Computed values

Calculations on Zn2SnGeN4 in I-4 (+1% uniaxial strain along [001]) with DFT-r2SCAN (remark: without LO-TO splitting) yield a maximum zone-center phonon frequency (no LO-TO splitting) of 718 cm⁻¹.
With DFT-HSE06, we obtain for Mg2Zn2SnPbO8 in C2/m a calculated minimum direct band gap of 2.962 eV.
Calculations on LiNi2Sb in Fm-3m with SevenNet-0 (machine-learned potential) (remark: without LO-TO splitting) yield a maximum zone-center phonon frequency (no LO-TO splitting) of 358 cm⁻¹.
Calculations on GaAg$_{3}$ intermetallic in Pm$\bar{3}$m, cubic with DFT-r2SCAN yield a lowest q = 0 optical phonon frequency ν$_{opt}$ (minus sign if imaginary) of 84.68 cm⁻¹.
Calculations on Bi$_{2}$GeTe$_{4}$ in R$\bar{3}$m, rhombohedral (under 1.5 GPa pressure) with GFN1-xTB (tight binding) yield a lowest q = 0 optical phonon frequency ν$_{opt}$ (minus sign if imaginary) of -148.6 cm⁻¹.
With DFT-r2SCAN, we obtain for Ti$_{4}$RuPd intermetallic in P4/mmm, tetragonal a lowest q = 0 optical phonon frequency ν$_{opt}$ (minus sign if imaginary) of 105.0 cm⁻¹.
With DFT-r2SCAN, we obtain for Cu$_{2}$GeTe$_{3}$ in Imm2, orthorhombic ((010) biaxial strain, ε = -2%) a calculated bandgap of 0.0 eV.
With MGGAC, we obtain for LiO$_{4}$PZn in I$\bar{4}$, tetragonal an electron band mass of 0.54 m₀.
Calculations on Cu7Al in Fm-3m with vdW-DF3-opt1 yield a cell volume per atom of 12 Å³ per atom.
With DFT-HSE06, we obtain for Sc$_{2}$InP (scandium indium phosphide) in C2/m, monoclinic a cell volume per atom of 22 Å³ per atom.
With DFT-r2SCAN, we obtain for TiRu$_{2}$Al intermetallic in R$\bar{3}$m, rhombohedral (using the MnRu$_{2}$Al cell parameters) a DOS near E$_{F}$ (about ±0.4 eV) of 0.754 states/eV per atom and a highest zone-center phonon frequency of the computed cell of 363.3 cm⁻¹.
With GFN1-xTB (tight binding), we obtain for BeBr$_{2}$Cl$_{2}$Cu$_{2}$ in Fmm2, orthorhombic a Hill shear modulus of 10.17 GPa, a VRH-averaged elastic modulus E of 27.31 GPa, a highest zone-center phonon frequency of the computed cell of 535.8 cm⁻¹, a ΔH$_{mix}$ relative to BeCu$_{2}$Cl$_{4}$ (I$\bar{4}$2m) and BeCu$_{2}$Br$_{4}$ (I$\bar{4}$2m) of -7.992 meV atom⁻¹, a Voigt-Reuss-Hill Poisson ratio ν$_{VRH}$ of 0.343 and a longitudinal sound speed in the polycrystalline material of 3.372 km/s.
Calculations on Ba$_{2}$GeO$_{6}$Si in P2$_{1}$, monoclinic with DFT-r2SCAN yield a Hill shear modulus of 31.40 GPa, a VRH-averaged elastic modulus E of 79.53 GPa, a Voigt-Reuss-Hill Poisson ratio ν$_{VRH}$ of 0.267, a longitudinal sound speed in the polycrystalline material of 4.581 km/s and a polycrystalline transverse sound velocity of 2.585 km/s.
Calculations on Al$_{2}$As$_{3}$Ga$_{2}$Sb in C2, monoclinic with HISS yield a longitudinal sound speed in the polycrystalline material of 5.392 km/s, a polycrystalline transverse sound velocity of 3.148 km/s and an elastic Debye temperature θ$_{D}$ of 360.4 K.
Calculations on Mn$_{2}$As (manganese arsenide) in P4/nmm, tetragonal (uniaxial strain ε = +2% along [100]) with DFT-HSE06 yield a calculated bandgap of 0.0 eV.
With DFT-HSE06, we obtain for Cu3Sb in I4/mmm (on the lattice of Ni3Sb) a calculated bandgap of 0.0 eV.
With DFT-r2SCAN, we obtain for S$_{2}$Se$_{2}$TeZn$_{5}$ in R3m, rhombohedral a cell volume per atom of 23 Å³ per atom.
Calculations on La$_{2}$YGa intermetallic in P4/mmm, tetragonal with PET-OMAD-S (machine-learned potential) yield an E$_{form}$ of -0.3 eV/atom.
Calculations on MgSeTe$_{2}$Zn$_{2}$ in Imm2, orthorhombic with DFT-PBEsol yield a mean electronic dielectric constant ε$_{∞}$ of 7.315 and a polarization-averaged long-wavelength refractive index of 2.705.
With rVV10, we obtain for SnWMoS$_{6}$ (tin tungsten molybdenum sulfide) in Cm, monoclinic (uniaxial strain ε = +1% along [010]) a lowest q = 0 optical phonon frequency ν$_{opt}$ (minus sign if imaginary) of 38.08 cm⁻¹.
With DFT-r2SCAN, we obtain for Cd3Cu in Pmm2 (on the lattice of Ag3Cu) a mean NN distance of 2.775 Å and an average distance from the Cd site to its 12 nearest neighbors of 2.830 Å.
Calculations on AuRhS$_{2}$ (gold rhodium sulfide) in R$\bar{3}$m, rhombohedral with DFT-HSE06 yield a unit-cell edge length a of 3.552 Å, a c of 20.79 Å, a theoretical density of 7.981 g/cm³ and a mean NN distance of 2.315 Å.
With rVV10, we obtain for BiBr$_{3}$ (bismuth bromide) in C2/m, monoclinic a calculated minimum direct band gap of 2.442 eV.
With DFT-r2SCAN, we obtain for TaVGa$_{2}$ intermetallic in Amm2, orthorhombic (under biaxial strain of +1.6% in the (001) plane, other dimensions fixed) a DOS near E$_{F}$ (about ±0.2 eV) of 0.335 states/eV per atom and a mean carrier speed at the Fermi energy of 3.423 10⁵ m/s.
With DFT-r2SCAN, we obtain for HfGa$_{2}$Al intermetallic in I4/mmm, tetragonal (using the TaGa$_{2}$Al cell parameters) an electrical resistivity at 300 K of 10 micro-ohm cm.
Calculations on Al$_{2}$As$_{5}$B$_{2}$In in R3m, rhombohedral with MACE-MPA-0 (machine-learned potential) (remark: without LO-TO splitting) yield a maximum zone-center phonon frequency (no LO-TO splitting) of 444 cm⁻¹.
Experiment gives Al2Pt (Fm-3m) a volume of 17.20 Å³/atom (diffraction). With EAM (force field), we obtain for CaF2-type Al$_{2}$Pt a cell volume per atom of 17 Å³ per atom.
Calculations on La$_{2}$ZnAl$_{3}$ intermetallic in R$\bar{3}$m, rhombohedral with DFT-PBEsol yield an E$_{form}$ of -0.5 eV/atom.
Calculations on PtBr$_{2}$ (platinum bromide) in P2$_{1}$/c, monoclinic with DFT-PBEsol yield a mean electronic dielectric constant ε$_{∞}$ of 7.666 and a polarization-averaged long-wavelength refractive index of 2.769.
Calculations on BaMgMoO$_{6}$Sr in F$\bar{4}$3m, cubic (under 15 GPa pressure) with DD-r²SCANH yield a calculated minimum direct band gap of 4.368 eV.
With DFT-r2SCAN, we obtain for Ag$_{2}$Co$_{5}$ intermetallic in I4/mmm, tetragonal (remark: doubtful: it relaxed to a cell whose proportions differ from the given one's by over 8%) an elastic modulus C$_{13}$ of 134.6 GPa, an elastic modulus C$_{33}$ of 184.1 GPa, an elastic modulus C$_{44}$ of 81.73 GPa, a maximum atom-resolved spin moment of 2.079 μB, a Voigt-Reuss-Hill Poisson ratio ν$_{VRH}$ of 0.322 and a longitudinal sound speed in the polycrystalline material of 4.981 km/s.
With DFT-PBEsol, we obtain for VTiSiC3 in P3m1 (+2.4% shear strain between [11-20] and [1-100]) a DOS near E$_{F}$ (about ±0.2 eV) of 0.430 states/eV per atom, a strain energy of 2.051 meV atom⁻¹ and a τ of 2.425 GPa.